Calculated properties

crystal & symmetry & system & lab value & theory & result \\
\hline
Cs5P2SbSn & Pnma, No. 62 & - & - & DFT-HSE06 & computed least direct gap 1.43 eV; computed band gap with spin-orbit coupling 1.38 eV \\
Co3O6Y & C2/c, No. 15 & - & - & DFT-HSE06 & computed least direct gap 4.26 eV \\
CdO11V4 & Cmcm, No. 63 & - & - & DFT-r2SCAN & formation energy -2.36 eV/atom \\
SrSn2 & P-3m1 & - & - & DFT-r2SCAN & formation energy -0.59 eV/atom \\
Al2H & P4_2/mnm, No. 136 & - & - & DFT-r2SCAN & ratio of the second-greatest to the greatest of the three principal plasma energies 1; share of sunlight that a flat surface absorbs 13 %; transmittance of daylight through a film 10 nm thick 8 %; plasmonic quality −ε1/ε2 at 633 nm 1.01; reflectance at 633 nm 80 %; contrast of the reflectance between polarisations at 633 nm 7 points \\
HgMgSi & F-43m, No. 216 & - & - & DFT-r2SCAN & shear modulus 28 GPa; Young's modulus 73 GPa \\
AgB3HfMg & P-3m1, No. 164 & - & - & DFT-r2SCAN & volume 12.0 Å³/atom \\
Ba3CaS3Te2 & P6_3/m, No. 176 & (12-30) surface & - & r²SCAN+rVV10 & surface energy 0.48 J/m2 \\
As4In2MgSn & I-42m, No. 121 & - & - & G₀W₀@r²SCAN (with r²SCAN's spin-orbit coupling added) & computed least direct gap by G0W0 with spin-orbit coupling 0.91 eV; computed excess of the least direct gap over the band gap by G0W0 with spin-orbit coupling 0.00 eV \\
BaF6Te & P2_1, No. 4 & - & - & DFT-HSE06 & computed least direct gap 6.20 eV \\
hexagonal GaTe & P63/mmc & temperature: 300, grain: 50 & GaTe (C2/m): thermal conductivity 8 W/(m K) (single crystal, 300 K, laser flash) & r²SCAN+rVV10 & lattice thermal conductivity in its best direction at 300 K by the Boltzmann equation in r2SCAN 17.77 W/(m K); mean lattice thermal conductivity with one isotope of each element at 300 K by the Boltzmann equation in r2SCAN 13.09 W/(m K); share of the heat-carrying phonons' scattering that is by four-phonon collisions at 300 K by the Boltzmann equation in r2SCAN 13.3 %; free path beyond which half of the heat is carried at 300 K by the Boltzmann equation in r2SCAN 127.0 nm; lattice thermal conductivity along a at 300 K by the Boltzmann equation in r2SCAN 17.77 W/(m K); lattice thermal conductivity along b at 300 K by the Boltzmann equation in r2SCAN 17.77 W/(m K) \\
O3SnSr & R-3, No. 148 & - & - & r²SCAN+rVV10 & magnetic moment 0.00 μB/atom \\
AlOF & P-6m2 & - & - & DD-r²SCANH & computed band gap 9.42 eV \\
Ga5InN6 & R3, No. 146 & - & - & DFT-HSE06 & lattice thermal conductivity along a at 300 K by the Boltzmann equation in HSE06 89.02 W/(m K); lattice thermal conductivity along b at 300 K by the Boltzmann equation in HSE06 89.02 W/(m K); lattice thermal conductivity along c at 300 K by the Boltzmann equation in HSE06 84.09 W/(m K); free path beyond which half of the heat is carried at 300 K by the Boltzmann equation in HSE06 512.0 nm; mean lattice thermal conductivity with one isotope of each element at 300 K by the Boltzmann equation in HSE06 95.61 W/(m K); share of the heat-carrying phonons' scattering that is by four-phonon collisions at 300 K by the Boltzmann equation in HSE06 3.6 % \\
Cu2SiSe2S & Cmc21 & - & - & DFT-r2SCAN & magnetic moment 0.00 μB/atom \\
AlC2N & R3m, No. 160 & - & - & DFT-HSE06 & magnetic moment 0.00 μB/atom \\
ordered KAl2Ge0.5Si0.5As & P3m1, No. 156 & temperature: 300 & - & r²SCAN+rVV10 & lattice thermal conductivity along c at 300 K by the Boltzmann equation in r2SCAN 1.93 W/(m K) \\
Ge4PSbTe4 & R3m, No. 160 & - & - & DFT-r2SCAN & volume 27.3 Å³/atom \\
F6GaNOZn & P3, No. 143 & - & - & HSE06+D3 & computed band gap 5.04 eV \\
H4I5In4P & P2, No. 3 & - & - & r²SCAN+rVV10 & computed band gap 1.83 eV \\
BaGePt & P2_13, No. 198 & - & - & DFT-r2SCAN & magnetic moment 0.00 μB/atom \\
O3SrTe & C2/m, No. 12 & temperature: 300 & - & DFT-r2SCAN & share of the heat-carrying phonons' scattering that is by four-phonon collisions at 300 K by the Boltzmann equation in r2SCAN 16.1 %; free path beyond which half of the heat is carried at 300 K by the Boltzmann equation in r2SCAN 24.7 nm \\
Dy9F11S8 & Imm2, No. 44 & - & - & r²SCAN+rVV10 & density 7.57 g/cm³; energy above competing phases 38 meV/atom \\
ordered Ge0.25Si0.75C & Pmc2_1, No. 26 & - & - & G0W0 with spin-orbit coupling & computed band gap 3.43 eV \\
CNReZr2 & P4/nmm, No. 129 & (001) surface & - & DFT-PBEsol & work function 2.03 eV \\
O9Te3W & P31c, No. 159 & - & - & r²SCAN+rVV10 & density 6.59 g/cm³; energy above competing phases 22 meV/atom; cohesive energy 4.65 eV/atom \\
Au3Cs2 & Immm, No. 71 & - & - & r²SCAN+rVV10 & magnetic moment 0.00 μB/atom \\
Li16Cu5Ge5Te3 & R3m & (0001) surface & - & DFT-r2SCAN & surface energy 0.26 J/m2 \\
BLiSe2 & I-42d, No. 122 & - & - & G₀W₀@r²SCAN (with r²SCAN's spin-orbit coupling added) & computed least direct gap by G0W0 with spin-orbit coupling 3.34 eV; computed excess of the least direct gap over the band gap by G0W0 with spin-orbit coupling 0.00 eV \\
K4Ti9O20 & C2 & - & - & r²SCAN+U & formation energy -3.10 eV/atom \\
Cs3Bi2V3O12 & C2/c & - & - & DFT-r2SCAN & computed least direct gap 3.44 eV \\
SbTe & P-3m1, No. 164 & - & - & r²SCAN+rVV10 & formation energy -0.11 eV/atom \\